Q: What does PET-MAD-S 1.6 (machine-learned potential) give for O1-NiO2 in P-3m1 (started as C2/m) (remark: doubtful: it includes the strain energy of another functional's geometry)?
A: The energy per atom referenced to the P-3m1 structure is 1.27 meV per atom.

Q: What does r²SCAN+D3(BJ) give for carbon ditelluride in Pbcn (remark: doubtful)?
A: The average electron effective mass is 0.70 m₀.

Q: What does DFT-PBEsol give for MgSn3S4 in R-3m?
A: The formation energy per atom is -0.67 eV per atom.

Q: What does DFT (LDA) give for diindium tritelluride in I41md?
A: The onset energy of strong light absorption (abs. coeff. 10/μm) is 2.016 eV, the power reflection coefficient at 589 nm is 32.84 %, the refractive index at 589 nm is 3.590, the extinction coefficient k at 589 nm is 0.562, the refractive index at 193 nm is 1.175 and the extinction coefficient k at 193 nm is 2.014.

Q: What does DFT-r2SCAN give for KLiNb2O6 in Amm2?
A: The calculated E_gap is 2.69 eV.

Q: What does MS1 give for Na2AuCoO4 in Pm (remark: doubtful: it includes the strain energy of another functional's geometry)?
A: The formation energy per atom is -1.18 eV per atom.

Q: What does PET-OMat-S (machine-learned potential) give for Hg2Ga2S3Te in Pm?
A: The formation energy per atom is -0.24 eV per atom.

Q: What does DFT-HSE06 give for MgRh2S4 in Fd-3m (on the lattice of MnRh2S4)?
A: The calculated direct band gap is 2.182 eV.

Q: What does GFN1-xTB (tight binding) give for Al2PAs in P3m1?
A: The mean atomic volume is 21.5 Å³ per atom.

Q: What does DFT-PBEsol give for PbPtO4 in P2/m?
A: The mean atomic volume is 12.3 Å³ per atom.

Task: estimate the DFT-PBEsol result for Ru6Cd5P in Immm (at 20 GPa).
Answer: average DOS within approximately ±0.4 eV of the Fermi level 1.028 states/eV per atom and maximum local spin moment 0.000 Bohr magnetons

Task: estimate the SevenNet-0 (machine-learned potential) result for Fe2PtB2 in P4/mbm (remark: doubtful: it relaxed to a cell whose proportions differ from the given one's by over 8%).
Answer: mean atomic volume 10.0 Å³ per atom

Q: What does GW (G0W0 from HSE06) give for Ga4Al3NAs6 in R3m (on the lattice of Ga4Al3NP6)?
A: The calculated direct band gap is 0.951 eV.

Q: What does PBEsol+DMFT give for Sc3CoPt2 in P4/mmm (+0.75% biaxial strain in the (001) plane)?
A: The maximum PM-phase persistent d-shell moment is 0.493 Bohr magnetons, the largest instantaneous d-shell magnetic moment is 1.516 Bohr magnetons and the quasiparticle mass enhancement is 1.478.

Q: What does DFT-HSE06 give for CrMn2Pt in Fm-3m?
A: The calculated E_gap is 0.00 eV.

Task: estimate the PET-OMat-S (machine-learned potential) result for VNi3Si2 in P-6m2.
Answer: mean atomic volume 11.7 Å³ per atom

Task: estimate the PET-OMat-S (machine-learned potential) result for Ni3Au2AgSn2 in Amm2.
Answer: formation energy per atom 0.01 eV per atom

Task: estimate the DFT-HSE06 result for CeNiAlSi3 in Cmcm (remark: doubtful: it relaxed to a cell whose proportions differ from the given one's by over 8%).
Answer: average DOS within approximately ±0.4 eV of the Fermi level 0.375 states/eV per atom

Q: What does DFT-PBEsol give for W2Fe3As in P63/mmc (spins parallel) (remark: doubtful)?
A: The magnetization M is 0.56 Bohr magnetons per atom.

Task: estimate the RPA@r²SCAN result for MgCd2ZnO4 in Pmm2.
Answer: formation energy per atom -1.65 eV per atom

Q: What does PET-OMAD-S (machine-learned potential) give for Zn4Ag3 in I4/mmm (remark: doubtful: it relaxed to a cell whose proportions differ from the given one's by over 8%; without LO-TO splitting)?
A: The highest-frequency Γ mode without LO–TO splitting is 165 cm⁻¹.

Task: estimate the DFT (LDA) result for Zr5Ru4Co in P4/mmm (at 9 GPa) (remark: doubtful).
Answer: average DOS within approximately ±0.2 eV of the Fermi level 0.468 states/eV per atom

Experiment gives C18H10Br2N2O4 (P21/c) at ambient pressure a volume of 11.16 Å³/atom (300 K, diffraction).
Task: estimate the rVV10 result for C18H10Br2N2O4 in P21/c (at 2 GPa).
Answer: mean atomic volume 10.0 Å³ per atom

Task: estimate the vdW-DF-cx result for Fe2Co4Si3Ge in Pmm2.
Answer: average DOS within approximately ±0.2 eV of the Fermi level 0.779 states/eV per atom, spin polarization near the Fermi level -29.24 % and maximum local spin moment 1.966 Bohr magnetons

In experiments on AgNbO3 (Pbcm), the band gap is 2.8 eV (polycrystal, UV-vis absorption).
Task: estimate the LAK result for silver niobium oxide in C2/m.
Answer: calculated direct band gap 2.604 eV

Q: What does PBEsol+DMFT give for Hf2MoCo6Al3 in P4/mmm (+1.2% biaxial strain in the (001) plane)?
A: The maximum PM-phase persistent d-shell moment is 0.700 Bohr magnetons, the largest instantaneous d-shell magnetic moment is 1.810 Bohr magnetons and the quasiparticle mass enhancement is 1.773.

Task: estimate the HSE06+D3(BJ) result for NbS2 in R-3m (-3% uniaxial strain along [11-20], other dimensions held).
Answer: average DOS within approximately ±0.2 eV of the Fermi level 0.423 states/eV per atom, average electron speed at the Fermi level 6.007 10⁵ m/s, strain energy E_s 10.63 meV per atom and axial stress under uniaxial loading (tensile positive) -6.301 GPa

Task: estimate the DFT-HSE06 result for CdSnMg2O4 in Pmm2.
Answer: calculated E_gap 0.91 eV

Q: What does vdW-DF-cx give for Ti4W5 in I4/mmm?
A: The average DOS within approximately ±0.2 eV of the Fermi level is 1.265 states/eV per atom.

Task: estimate the DFT-HSE06 result for Cu4In2SnSb in Pm.
Answer: mean atomic volume 18.4 Å³ per atom

Task: estimate the DFT-PBEsol result for AuCu2GeTe4 in I-42m (+1% biaxial strain in the (001) plane).
Answer: mean atomic volume 27.0 Å³ per atom

Q: What does DFT (LDA) give for Mg4Cd2STe5 in P3m1?
A: The formation energy per atom is -0.66 eV per atom.